DFT results

| crystal | space group | system | theory | remark | result | measured |
|---|---|---|---|---|---|---|
| tetragonal Co2ZrGe2 | I4/mmm | +0.8% biaxial strain in the (110) plane | PBEsol | - | cell volume per atom 14.3 Å3/atom | - |
| orthorhombic CdHg2Zn2Te5 | Imm2 | - | vdW-DF-cx+U | doubtful: the gap is so narrow that the bands may be crossed or inverted | calculated band gap 0.07 eV | - |
| orthorhombic CaAg2Ge2 | Fmmm | - | r2SCAN+rVV10 | - | cell volume per atom 20.1 Å3/atom | CaAg2Ge2 (I4/mmm): volume = 20.49 Å³/atom (diffraction) |
| cubic YScAuAg | F-43m | - | rSCAN | - | cell volume per atom 21.6 Å3/atom | - |
| tetragonal Fr2NaGaCl5F | I4mm | - | PBEsol | - | wavenumber of the lowest-lying optical phonon at the Brillouin zone centre (negative if imaginary) 22.89 cm-1; mean clamped-ion dielectric constant 3.074; n∞ (orientational average) 1.753; Δn (ne − no) -0.025 | - |
| Rb3AuSeS | R3c | - | PBEsol | - | compression modulus 18 GPa | - |
| rhombohedral GdGa3O6 | R3 | -1.2% uniaxial strain along [0001] | PBEsol | - | wavenumber of the lowest-lying optical phonon at the Brillouin zone centre (negative if imaginary) 123.8 cm-1 | - |
| Na2CaSnCl6 | R3 | - | HSE06 | - | E_f -1.85 eV atom⁻¹ | - |
| hexagonal MnPd5 | P-62m | - | HISS | not the ground state | electronic density of states near the Fermi level (within about 0.2 eV) 0.421 states/eV per atom; spin polarisation of the electronic states near the Fermi level -53.94 %; polycrystalline shear modulus in the Voigt-Reuss-Hill approximation 44.10 GPa; Young's modulus (Voigt–Reuss–Hill average) 120.3 GPa; elastic constant C11 229.1 GPa; elastic constant C12 140.7 GPa | - |
| trigonal ordered Si0.5Ge0.5 | P3m1 | at 4.5 GPa | B3LYP | without LO-TO splitting | highest-frequency Γ mode without LO–TO splitting 431 cm-1 | Si0.5Ge0.5 (diamond-type random alloy, Fd-3m): highest zone-centre phonon = 490 cm⁻¹ (film, 300 K, Raman scattering) |
| tetragonal LaSb2O4I | P4/mmm | - | MACE-MPA-0 (machine-learned potential) | - | cell volume per atom 18.8 Å3/atom | - |
| Hf3GeO8 | Immm | - | r²SCAN | - | cell volume per atom 11.7 Å3/atom | - |
| monoclinic SiO2 | C2 | +0.75% uniaxial strain along [100] | PBEsol | - | static k value 3.5 | unstrained SiO2 (amorphous, fused quartz): static permittivity = 3.9 (at 1 MHz) |
| orthorhombic Zn2HgSe3 | I212121 | - | r²SCAN | - | ρ 7.033 g/cm3; average nearest-neighbour interatomic distance 2.529 Å; cell parameter a 4.128 Å; cell parameter along the b axis 6.965 Å; lattice constant c 18.66 Å; ⟨dNN⟩ (Se site, 4-fold coordination) 2.570 Å | - |
| chalcopyrite MgSiN2 | I-42d | at 10 GPa | LDA | - | cell volume per atom 9.9 Å3/atom | - |
| trigonal Li2GeF6 | P-31m | - | PBEsol | - | cell volume per atom 9.8 Å3/atom | Li2GeF6 (P321): volume = 10.48 Å³/atom (diffraction) |